First-principles data

HSE06+BSE gives PbMgC2O6 (R-3) (on the lattice of BaMgC2O6) a binding energy E$_{b}$ of the lowest-energy direct exciton of 1.734 eV, a lowest dipole-allowed exciton energy of 4.605 eV and a RI at 589 nm (incl. excitons) of 1.946.
mBEEF gives tetragonal NaLi$_{2}$AgI$_{4}$ (#121) a calculated energy band gap of 3.97 eV.
LDA gives tetragonal ScZrIn$_{6}$ (#123) a ΔE$_{f}$ of -0.35 eV atom⁻¹.
PBEsol+D4 predicts that GaB3N4 (P-43m) has an empirically estimated Vickers hardness of 36.59 GPa, an isotropic aggregate V$_{P}$ of 11.77 km/s, an isotropic aggregate V$_{S}$ of 7.215 km/s and a Θ$_{D}$ (elastic) of 1236 K.
r2SCAN+rVV10 predicts that SnMgSeTe (P63mc) has a calculated energy band gap of 0.94 eV.
PET-OMAD-S+D3(BJ) (machine-learned potential) gives rhombohedral As$_{2}$Sb$_{2}$S$_{3}$Se$_{3}$ (#160) (remark: without LO-TO splitting) an ω$_{max}$(Γ) of 293 cm^-1.
r2SCAN predicts that monoclinic KLi$_{2}$SbSe$_{3}$S (#8) has a mean Se–neighbor distance (3 nearest neighbors) of 2.603 Å and a mean S–neighbor distance (3 nearest neighbors) of 2.471 Å.
PET-OMAD-S (machine-learned potential) gives rhombohedral Al$_{4}$BP$_{5}$ (#160) (remark: without LO-TO splitting) an ω$_{max}$(Γ) of 699 cm^-1.
mBEEF gives monoclinic Cu$_{2}$CrScO$_{4}$ (#10) (keeping the Cu$_{2}$CrGaO$_{4}$ lattice) a calculated energy band gap of 2.17 eV.
HSE06 gives monoclinic W$_{3}$Ge$_{5}$As (#5) a calculated energy band gap of 0.00 eV.
evGW@r2SCAN gives orthorhombic CdZnSe$_{2}$ (#26) a calculated smallest valence-to-conduction band gap at the same k-point of 2.210 eV. In the lab, CdZnSe2 (alloy, F-43m) shows a band gap of 2.1 eV (experimental value quoted from Adachi's 2009 compilation).
r2SCAN gives fcc Ir (Fm-3m) a λ$_{ep}$ of 0.426 and an electronic mean free path at room temperature of 8.622 nm. When it is measured, the electron–phonon coupling constant is 0.33 (by McMillan's formula, from Tc and Debye temperature with mu* = 0.13).
HSE06 gives orthorhombic Cd$_{2}$ZrO$_{4}$ (#74) a calculated smallest valence-to-conduction band gap at the same k-point of 3.421 eV.
r2SCAN+D3(BJ) predicts that monoclinic PoTeCl$_{2}$ (#12) has a cell volume per atom of 29.5 Å³ per atom.
PET-OMat-S (machine-learned potential) gives tetragonal TiCo$_{3}$Zn$_{2}$ (#123) a cell volume per atom of 12.2 Å³ per atom.
r2SCAN gives tetragonal Pt$_{5}$AuIn$_{2}$ (#139) a room-temperature resistivity of 20.2 μΩ cm.
BEEF-vdW predicts that orthorhombic La$_{2}$ZrScGe$_{2}$ (#71) (at a pressure of 4 GPa) has a DOS within ~0.2 eV of E$_{F}$ of 1.334 states/eV per atom.
PBEsol+DMFT predicts that cubic PdAu$_{2}$In (#216) has a largest long-lived d-shell local moment in the paramagnetic state of 0.018 Bohr magnetons, a largest instantaneous d-shell magnetic moment of 0.634 Bohr magnetons and a mass enhancement factor of 1.008.
HSE06 predicts that LaC3O6H3 (R3m) (remark: doubtful: it includes the strain energy of another functional's geometry) has a ΔE$_{f}$ of -1.53 eV atom⁻¹.
SG4 predicts that monoclinic Be$_{2}$Zn$_{2}$TeS$_{3}$ (#6) has a mean clamped-ion dielectric constant of 6.492 and a mean long-wavelength refractive index of 2.548.
rVV10 predicts that trigonal SnTi$_{2}$Te$_{6}$ (#162) has a DOS within ~0.2 eV of E$_{F}$ of 0.712 states/eV per atom, a G$_{VRH}$ of 8.98 GPa, an E$_{Hill}$ of 24.62 GPa, an elastic stiffness coefficient c$_{11}$ of 49.70 GPa, an elastic stiffness coefficient c$_{12}$ of 31.80 GPa and an elastic stiffness coefficient c$_{13}$ of 23.72 GPa.
HSE06+BSE gives trigonal Lu$_{2}$O$_{3}$ (#164) (at a pressure of 8 GPa) a RI at 589 nm (incl. excitons) of 2.200. Experimentally, Lu2O3 (Ia-3) at ambient pressure has a refractive index of 1.91 (ceramic).
PBEsol predicts that triclinic Ga$_{4}$AlAs$_{4}$N (#1) has a hole effective mass m$_{h}$* harmonically averaged over directions of 0.120 m_0, a G$_{VRH}$ of 48.46 GPa, an E$_{Hill}$ of 121.9 GPa, a highest Gamma-point phonon wavenumber of the calculated cell of 608.4 cm^-1, a mixing enthalpy with respect to I$\bar{4}$ Ga$_{4}$AlN$_{5}$ and I$\bar{4}$ Ga$_{4}$AlAs$_{5}$ of 78.70 meV atom⁻¹ and a Poisson's ratio (Hill) of 0.258.
PBEsol predicts that trigonal Ca$_{2}$CdZn$_{3}$Te$_{6}$ (#156) (remark: without LO-TO splitting) has an ω$_{max}$(Γ) of 242 cm^-1.